Calculated properties

- TlFe(SO4)2 (C2/m, No. 12): r²SCAN+U crystal density 4.07 g cm⁻³, energy relative to the most stable decomposition products 26 meV per atom
- Ti3NiB3 (Cmcm): DFT (r2SCAN) crystal density 5.30 g cm⁻³, energy relative to the most stable decomposition products 40 meV per atom, cohesive energy per atom 6.14 eV/atom, electronic density of states at the Fermi level N(EF) 0.49 per eV per atom
- NbRhSb (niobium rhodium antimonide) (P63mc, No. 186): DFT (r2SCAN) volume per atom 20 Å³ per atom
- Sr2Bi2O3Se2 (C2, No. 5): hybrid DFT (HSE06) computed Eg (direct) 2.19 eV
- RbRa2Nb3O10 (Cmc21): hybrid DFT (HSE06) magnetic moment per atom 0.0 μB/atom
- β-Dy2B4O9: hybrid DFT (HSE06) (remark: 4f levels left out) computed bandgap 7.5 eV
- TiBO3 (C2/c, No. 15): r²SCAN+U+rVV10 (remark: the magnetic order is undecided) magnetic moment per atom 0.0 μB/atom
- GdBe2B4O8(BO3) (Pna21, No. 33): DFT (r2SCAN) ΔEf -2.9 eV/atom
- WRe2Rh2 (R-3m), no spin: DFT (r2SCAN) ΔEf -0.1 eV/atom
- Nb5AuBeGe (niobium gold beryllium germanide) (Fmmm, No. 69): DFT (r2SCAN) magnetic moment per atom 0.0 μB/atom
- simple hexagonal Si: DFT (PBE) magnetic moment per atom 0.0 μB/atom
- IrAuCd2H2 (iridium gold cadmium hydride) (P4/mmm, No. 123): DFT (r2SCAN) crystal density 12.89 g cm⁻³, cohesive energy per atom 2.88 eV/atom, electronic density of states at the Fermi level N(EF) 0.21 per eV per atom
- intermetallic ZrPtAl (P-62c, No. 190): DFT (r2SCAN) crystal density 9.78 g cm⁻³, energy relative to the most stable decomposition products -72 meV per atom, cohesive energy per atom 6.13 eV/atom, electronic density of states at the Fermi level N(EF) 0.63 per eV per atom
- Li2Hg4O3 (lithium mercury oxide) (Fmm2, No. 42): hybrid DFT (HSE06) computed bandgap 1.8 eV
- CoBeSi (cobalt beryllium silicide) (Imm2, No. 44), spin polarization neglected: DFT (r2SCAN) volume per atom 10 Å³ per atom
- RbLiSn2 (Fd-3m): hybrid DFT (HSE06) computed bandgap 0.6 eV
- AcRuP (actinium ruthenium phosphide) (P63/mmc, No. 194): r²SCAN+rVV10 magnetic moment per atom 0.0 μB/atom
- ZnSiF6 (R-3, No. 148): DFT (r2SCAN) volume per atom 11 Å³ per atom
- Ti5Nb2B12 (Immm): DFT (r2SCAN) magnetic moment per atom 0.0 μB/atom
- MnCuAs (manganese copper arsenide) (Pnma, No. 62): hybrid DFT (HSE06) computed bandgap 0.4 eV
- NbVF6 (niobium vanadium fluoride) (I4/mmm, No. 139): r²SCAN+U+rVV10 maximum local moment m_max 2.17 μ_B, Js 0.00 T, E(lowest non-FM order) − E(FM) -30 meV per magnetic atom
- RbKCl (rubidium potassium chloride) (P4/nmm, No. 129): r²SCAN+rVV10 volume per atom 47 Å³ per atom
- La4ThP3S2 (I4/mmm, No. 139): DFT (r2SCAN) magnetic moment per atom 0.0 μB/atom
- NaSrAs (sodium strontium arsenide) (P-62m, No. 189): DFT (PBE) ΔEf -0.9 eV/atom
- Na2(N3)I (P21/c): DFT (r2SCAN) magnetic moment per atom 0.0 μB/atom
- Re3B (rhenium boride) (C2/m, No. 12), spin polarization neglected: DFT (r2SCAN) volume per atom 12 Å³ per atom [expt.: Re3B (Cmcm): volume 12.21 Å³/atom (diffraction)]
- Fe3CrO6 (iron chromium oxide) (C2, No. 5): r²SCAN linear response, Monte Carlo Curie temperature from linear-response exchange parameters 611 K
- CaIrGe3 (I4mm): DFT (r2SCAN) computed bandgap 0.0 eV
- LuW5B4 (lutetium tungsten boride) (Pmmm, No. 47), spin polarization neglected: DFT (r2SCAN) ΔEf -0.4 eV/atom
- ZnI3Br (Fddd, No. 70): DFT (PBE) magnetic moment per atom 0.0 μB/atom
- HgCdO2 (C2/m): DFT (r2SCAN) crystal density 8.89 g cm⁻³, energy relative to the most stable decomposition products -23 meV per atom, cohesive energy per atom 2.66 eV/atom
- CdMn2O3 (cadmium manganese oxide) (Cmc21, No. 36): r²SCAN+U computed bandgap 0.2 eV